Within HSE, Cu substituting for Zn in Sr4Zn [I4/mmm] (1 in 5) is found to have a DOS within ~0.4 eV of EF of 0.913 states/eV per atom. A sheet of P [P-3m1] (3 layers) was studied in rev-vdW-DF2, where its CBM depth below vacuum equals 4.79 eV. Within PBEsol+SOC, the (001) surface of TmAu2 [I4/mmm] (9.0 Å film) is found to have a surface energy per unit area of 1.26 J/m^2. The (110) face of Ta₂AuAl [P4mm] (thickness t = 4.0 Å) was studied in HSE, where its DOS within ~0.2 eV of EF equals 0.673 states/eV per atom. Within r2SCAN+rVV10, Ir-site Co in LiSr₃IrO₆ [R-3c] (site fraction 1/4) is found to have a total magnetic moment per cell of 8 Bohr magnetons. A neutral Te-site vacancy in CsRbTe [F-43m] (simulation box of 24 atoms) was studied in r²SCAN, where its mean outward NN displacement Δr around the defect equals 0.092 Å and its maximum atomic displacement in the host lattice equals 0.200 Å. Within r²SCAN, the (11-20) face of ordered Sn₀.₅Ge₀.₅Se₀.₅Te₀.₅ [R3m] (thickness t = 6.3 Å) is found to have an ionization energy of 4.92 eV. The (110) face of Co₃PtNi₂ [C2/m] (thickness t = 9.7 Å) was studied in N12, where its work function Φ equals 4.29 eV. Within revTPSS, Al₇P₄Sb₂As [P1] is found to have a computed E_gap of 1.25 eV. Within r²SCAN, Sb substituting for Se (site 2 of 5) in Cd6Zn2Se5Te3 [P3m1] (1 in 15) (remark: doubtful: the moment doesn't fit the electron count, so bands are partly filled on this k-mesh) is found to have a total magnetic moment per cell of 0.554 Bohr magnetons and a maximum site-projected spin moment of 0.108 Bohr magnetons. The (10-10) face of Nb₂IrCo₃ [P6₃/mmc] (thickness t = 12.3 Å) was studied in GGA-PBEsol, where its surface energy per unit area equals 2.82 J/m^2. Within sX-LDA, ordered Al₀.₇₅Ga₀.₂₅Sb₀.₅As₀.₅ [Amm2] (remark: doubtful: it includes the strain energy of another functional's geometry) is found to have a ΔE_mix vs. Cmmm Al₂SbAs and Cmmm Ga₂SbAs of 2.729 meV/atom. Al₄Co₄Ni₄Cu₃Ag [Immm] was studied in HSE (remark: doubtful), where its ΔE_mix vs. Pmmm AlCoNiCu and Pmmm AlCoNiAg equals 5.226 meV/atom. Within GGA-PBEsol, Ni-site Pt (11-fold site) in MnNi₅P [P4/mmm] (site fraction 1/20) is found to have a ΔE_sub of 0.00 eV. Within r²SCAN, the (100) surface of Mg2Zn3Al2 [C2/m] (9.1 Å film) is found to have a mean NN distance of 2.602 Å, a film thickness (nucleus to nucleus) of 7.235 Å and a min. internuclear distance of 2.465 Å. Sn₂TeS₆ [P-31m] was studied in TM (remark: doubtful: it includes the strain energy of another functional's geometry), where its formation energy equals -0.37 eV/atom. Within r²SCAN, ordered TaW₀.₅Mo₁.₅N₂ [P4mm] is found to have a DOS within ~0.2 eV of EF of 0.284 states/eV per atom. Within rMS-RPBEl, a freestanding sheet of MgSnAt₄ is found to have an ionization energy of 5.18 eV. Ti-site Cd in LN-type ZnTiO₃ (site fraction 1/8) was studied in r2SCAN+rVV10, where its ΔE_sub equals 9.97 eV. Pd3AgCu2 [P-3m1] was studied in EAM (force field), where its G_VRH equals 41.41 GPa, its aggregate Young's modulus Y (VRH) equals 114.0 GPa, its C11 equals 230.8 GPa, its C12 equals 130.9 GPa, its C13 equals 109.1 GPa and its C33 equals 234.7 GPa. Cd₆S₂Se₃Te [P3m1] was studied in GGA-PBEsol, where its a-axis length equals 4.281 Å and its lattice constant c equals 21.07 Å. Experimentally, GeS (orthorhombic layered, Pnma) has an ionisation energy of 5.74 eV (XPS). Within DFT-LDA, a freestanding sheet of GeS [P6₃mc] (2-layer) (remark: doubtful) is found to have an ionization energy of 5.91 eV. Pt substituting for Ir (site 2 of 2) in TiCrIr6 [P4/mmm] (1 in 24) was studied in GGA-PBEsol, where its DOS within ~0.4 eV of EF equals 0.725 states/eV per atom, its spin polarization near the Fermi level equals 25.25 %, its total magnetic moment per cell equals 2.596 Bohr magnetons and its maximum site-projected spin moment equals 1.049 Bohr magnetons. Within optB88-vdW, Mg-site Ga in ordered Mg₀.₅Hg₀.₅Se [Pna2₁] (site fraction 1/8) is found to have a computed widest band gap in the vicinity of the Fermi level of 0.539 eV and a computed HOMO-LUMO gap of 0.000 eV. Within GGA-PBEsol, the (010) face of Zr₂ZnSi [Amm2] (thickness t = 9.5 Å) is found to have a work function Φ of 3.81 eV. Within HSE, Lu-site Sc (site 2 of 3) in Lu₂Te₃ [R-3] (site fraction 1/12) is found to have a computed widest band gap in the vicinity of the Fermi level of 1.568 eV and a computed HOMO-LUMO gap of 1.568 eV. ordered Hf₀.₅Zr₀.₅NbSe₃Te [Pm] was studied in DFT-LDA (remark: doubtful: it includes the strain energy of another functional's geometry), where its ΔE_mix vs. Pm HfNbSe₃Te and Pm ZrNbSe₃Te equals 2.327 meV/atom. Within HSE, the (100) face of Pb₃SeTe₂ [Pmmn] (thickness t = 8.9 Å) is found to have a computed minimum direct energy gap of 1.450 eV. A neutral F interstitial in InGa3N4 [I-42m] (32-atom cell, from the pure elements) was studied in HSE (remark: doubtful: it includes the strain energy of another functional's geometry), where its ΔEf equals 1.66 eV. Rh-site Ag (next to 8 Cu and 4 Rh) in Rh₃Cu₄ [I4/mmm] (x_Ag = 16.7%) was studied in HISS, where its DOS within ~0.4 eV of EF equals 0.377 states/eV per atom. AgP₃O₈ [C2/m] was studied in HSE, where its computed widest band gap in the vicinity of the Fermi level equals 5.074 eV and its computed HOMO-LUMO gap equals 5.074 eV. A neutral Co-on-Zn antisite in ScCoZn [P31m] (27-atom cell) was studied in r²SCAN, where its DOS within ~0.4 eV of EF equals 0.688 states/eV per atom, its spin polarization near the Fermi level equals -17.12 %, its total magnetic moment per cell equals 6.761 Bohr magnetons and its maximum site-projected spin moment equals 1.758 Bohr magnetons.